First-principles data

We ran r2SCAN on SrZn2GaGe (space group Fmm2, no. 42) and found that its unit-cell edge length a is 6.072 Å, its lattice parameter b is 6.073 Å, its lattice parameter c is 10.86 Å, its calculated density is 5.985 g cm⁻³, its mean NN distance is 2.700 Å and its average bond length from Ga to its 5 closest atoms is 2.562 Å. When BaAgS2 (space group P4/mmm) is calculated with r2SCAN, the unit-cell edge length a is 4.982 Å, the lattice parameter c is 4.216 Å, the calculated density is 4.908 g cm⁻³, the mean NN distance is 2.684 Å and the average bond length from S to its 2 closest atoms is 2.491 Å. We ran HSE06 on Ba4Ge3O10 (space group I4/mmm, no. 139) (uniaxial strain ε = +0.75% along [110]) and found that its unit-cell edge length a is 3.948 Å, its lattice parameter c is 28.61 Å, its calculated density is 6.906 g cm⁻³, its mean NN distance is 2.118 Å, its d_min(O–first shell) is 1.860 Å and its maximum first-shell bond length around oxygen is 1.974 Å. When Mg2Y2LuIn (space group P-3m1) (+0.75% biaxial strain in the (0001) plane) is calculated with r2SCAN, the unit-cell edge length a is 5.339 Å, the lattice parameter c is 6.482 Å, the calculated density is 5.357 g cm⁻³, the mean NN distance is 3.168 Å, the d_min(Mg–first shell) is 3.132 Å and the maximum first-shell bond length around magnesium is 3.805 Å. We ran r2SCAN on Cs2CaCd2S4 (space group C2/m, no. 12) (uniaxial strain ε = -1.2% along [100]) and found that its unit-cell edge length a is 15.86 Å, its lattice parameter b is 4.251 Å, its lattice parameter c is 8.151 Å, its calculated density is 4.179 g cm⁻³, its mean NN distance is 2.786 Å and its d_min(Cd–first shell) is 2.465 Å. We ran PBEsol on CaCoMnGe2 (space group I-4m2, no. 119) (biaxially strained by +0.5% in the (001) plane) and found that its unit-cell edge length a is 3.946 Å, its lattice parameter c is 10.45 Å, its calculated density is 6.109 g cm⁻³, its mean NN distance is 2.507 Å, its d_min(Co–first shell) is 2.363 Å and its maximum first-shell bond length around cobalt is 2.363 Å. When NaHf2N3 (space group P-3m1, no. 164) is calculated with HSE06, the unit-cell edge length a is 3.240 Å, the lattice parameter c is 8.334 Å, the calculated density is 9.252 g cm⁻³, the mean NN distance is 2.225 Å, the d_min(Na–first shell) is 2.581 Å and the maximum first-shell bond length around sodium is 2.581 Å. When Rb2SeCl4IBr (space group I4mm, no. 107) is calculated with r2SCAN, the unit-cell edge length a is 7.490 Å, the lattice parameter c is 10.26 Å, the calculated density is 3.452 g cm⁻³, the mean NN distance is 2.760 Å, the d_min(Se–first shell) is 2.424 Å and the maximum first-shell bond length around selenium is 2.761 Å. We ran PBEsol on BaSr8As6 (space group R-3, no. 148) and found that its unit-cell edge length a is 9.081 Å, its lattice parameter c is 20.22 Å, its calculated density is 4.442 g cm⁻³ and its mean NN distance is 3.127 Å. We ran PBEsol on Rh5Co (space group P4/mmm, no. 123) (under 6 GPa) and found that its unit-cell edge length a is 2.641 Å, its lattice parameter c is 10.98 Å, its calculated density is 12.43 g cm⁻³, its mean NN distance is 2.587 Å, its d_min(Co–first shell) is 2.533 Å and its maximum first-shell bond length around cobalt is 2.641 Å. We ran r2SCAN on MgTe (space group F-43m) and found that its unit-cell edge length a is 6.460 Å, its calculated density is 3.742 g cm⁻³, its mean NN distance is 2.797 Å, its d_min(Te–first shell) is 2.797 Å and its maximum first-shell bond length around tellurium is 2.797 Å. When it is measured, a = 6.42 Å (zincblende). When MgTe (phase not stated) is measured, the density is 3.86 g/cm³. We ran r2SCAN+rVV10 on LiSnAs (space group R-3m) and found that its unit-cell edge length a is 4.199 Å, its lattice parameter c is 25.87 Å, its calculated density is 5.060 g cm⁻³ and its mean NN distance is 2.675 Å. We ran r2SCAN on stannite copper zinc germanium selenide and found that its unit-cell edge length a is 5.579 Å, its lattice parameter c is 11.19 Å, its calculated density is 5.540 g cm⁻³ and its mean NN distance is 2.405 Å. As measured, it has a = 5.611, c = 11.051 Å (295 K, X-ray powder diffraction) and a density of 5.52 g/cm³ (stannite, X-ray). When stannite Cu2HgSiTe4 (biaxially strained by +1% in the (110) plane) is calculated with r2SCAN, the unit-cell edge length a is 6.160 Å, the lattice parameter c is 11.96 Å, the calculated density is 6.339 g cm⁻³, the mean NN distance is 2.604 Å, the d_min(Hg–first shell) is 2.853 Å and the maximum first-shell bond length around mercury is 2.868 Å. Experimentally, unstrained Cu2HgSiTe4 (tetragonal, I-42m) has a = 6.095 Å and a density of 6.5416 g/cm³ (calculated from X-ray cell). When YHfZn2 (space group P4/mmm) is calculated with r2SCAN, the unit-cell edge length a is 3.393 Å, the lattice parameter c is 6.908 Å, the calculated density is 8.312 g cm⁻³ and the mean NN distance is 2.903 Å. When Ru2Ge3 (space group P-4c2) (at 3 GPa) is calculated with HSE06, the unit-cell edge length a is 5.681 Å, the lattice parameter c is 9.171 Å, the calculated density is 9.426 g cm⁻³, the mean NN distance is 2.387 Å, the d_min(Ge–first shell) is 2.362 Å and the maximum first-shell bond length around germanium is 2.579 Å. Experimentally, Ru2Ge3 (orthorhombic Ru2Ge3 type, Pbcn) at ambient pressure has a density of 9.23 g/cm³ (X-ray density). Experimentally, Ru2Ge3 (tetragonal Ru2Si3 type, P-4c2) at ambient pressure has a = 5.709 Å (x-ray diffraction). We ran PBEsol on In3Sn (space group Pm-3m) and found that its unit-cell edge length a is 4.690 Å, its calculated density is 7.457 g cm⁻³ and its mean NN distance is 3.316 Å. When MnCoAs4 (space group P2/m, no. 10) is calculated with PBEsol, the unit-cell edge length a is 5.263 Å, the lattice parameter b is 2.865 Å, the lattice parameter c is 5.951 Å, the calculated density is 7.652 g cm⁻³, the mean NN distance is 2.355 Å and the average bond length from Co to its 6 closest atoms is 2.359 Å. When Hg4SiGe3Te4 (space group P3m1, no. 156) (biaxially strained by -1.5% in the (0001) plane) is calculated with r2SCAN, the unit-cell edge length a is 8.255 Å, the lattice parameter c is 5.709 Å, the calculated density is 7.683 g cm⁻³, the mean NN distance is 2.814 Å, the d_min(Te–first shell) is 2.714 Å and the maximum first-shell bond length around tellurium is 2.851 Å. We ran PBEsol on BiSeO (space group I4/mmm, no. 139) and found that its unit-cell edge length a is 3.976 Å, its lattice parameter c is 15.38 Å, its calculated density is 8.306 g cm⁻³, its mean NN distance is 2.354 Å, its d_min(Se–first shell) is 2.355 Å and its maximum first-shell bond length around selenium is 2.355 Å. We ran PBEsol on WHfTiO6 (space group P312) and found that its unit-cell edge length a is 5.107 Å, its lattice parameter c is 4.395 Å, its calculated density is 8.467 g cm⁻³ and its mean NN distance is 1.998 Å. When CaFeOS (space group P21, no. 4) (biaxially strained by +2.4% in the (100) plane) is calculated with HSE06, the unit-cell edge length a is 3.720 Å, the lattice parameter b is 5.903 Å, the lattice parameter c is 7.003 Å, the calculated density is 3.242 g cm⁻³, the mean NN distance is 2.157 Å and the d_min(Ca–first shell) is 2.313 Å. When AlBN2 (space group P-4m2, no. 115) (biaxially strained by +1.5% in the (110) plane) is calculated with r2SCAN, the unit-cell edge length a is 2.804 Å, the lattice parameter c is 4.173 Å, the calculated density is 3.332 g cm⁻³, the mean NN distance is 1.705 Å, the d_min(Al–first shell) is 1.847 Å and the maximum first-shell bond length around aluminum is 1.847 Å. We ran r2SCAN on CsRbNa2Ti2O6 (space group Amm2, no. 38) and found that its unit-cell edge length a is 5.588 Å, its lattice parameter b is 5.950 Å, its lattice parameter c is 11.07 Å, its calculated density is 4.115 g cm⁻³, its mean NN distance is 2.110 Å and its d_min(Cs–first shell) is 2.873 Å. When Ti2NbV2Fe (space group C2/m, no. 12) (biaxially strained by -1.5% in the (100) plane) is calculated with r2SCAN, the unit-cell edge length a is 8.392 Å, the lattice parameter b is 5.048 Å, the lattice parameter c is 4.843 Å, the calculated density is 6.487 g cm⁻³, the mean NN distance is 2.558 Å and the d_min(Ti–first shell) is 2.803 Å. We ran r2SCAN on Li2TiF6 (space group P-31m) and found that its unit-cell edge length a is 4.856 Å, its lattice parameter c is 4.429 Å, its calculated density is 3.227 g cm⁻³ and its mean NN distance is 1.908 Å. In the lab, it shows a = 4.88, c = 4.55 Å (Li2ZrF6 type, high-pressure phase). We ran r2SCAN on Mg2Si2P3As (space group C2) and found that its unit-cell edge length a is 11.77 Å, its lattice parameter b is 5.751 Å, its lattice parameter c is 5.789 Å, its calculated density is 2.638 g cm⁻³, its mean NN distance is 2.337 Å and its angle β between the conventional lattice vectors a and c is 118.9 degrees. We ran r2SCAN on KBa2BiO5 (space group Immm) and found that its unit-cell edge length a is 4.280 Å, its lattice parameter b is 6.479 Å, its lattice parameter c is 12.22 Å, its calculated density is 5.907 g cm⁻³, its mean NN distance is 2.338 Å and its d_min(K–first shell) is 3.208 Å. We ran r2SCAN on Ca2PdNiZn (space group Imm2) (at 10 GPa) and found that its unit-cell edge length a is 4.066 Å, its lattice parameter b is 8.257 Å, its lattice parameter c is 5.319 Å, its calculated density is 5.778 g cm⁻³, its mean NN distance is 2.581 Å and its d_min(Pd–first shell) is 2.539 Å. We ran r2SCAN+D3(BJ) on ZrSe5 (space group Cmcm, no. 63) and found that its unit-cell edge length a is 3.705 Å, its lattice parameter b is 13.78 Å, its lattice parameter c is 12.34 Å, its calculated density is 5.125 g cm⁻³, its mean NN distance is 2.542 Å and its d_min(Zr–first shell) is 2.729 Å. We ran r2SCAN on Mn2Fe2HfZrSi4 (space group C222, no. 21) and found that its unit-cell edge length a is 5.211 Å, its lattice parameter b is 10.51 Å, its lattice parameter c is 5.213 Å, its calculated density is 7.019 g cm⁻³, its mean NN distance is 2.435 Å and its d_min(Si–first shell) is 2.299 Å. When Mg2Pb2SnS5 (space group R3m) is calculated with r2SCAN, the unit-cell edge length a is 3.966 Å, the lattice parameter c is 49.84 Å, the calculated density is 5.445 g cm⁻³, the mean NN distance is 2.772 Å, the d_min(Sn–first shell) is 2.870 Å and the maximum first-shell bond length around tin is 2.908 Å.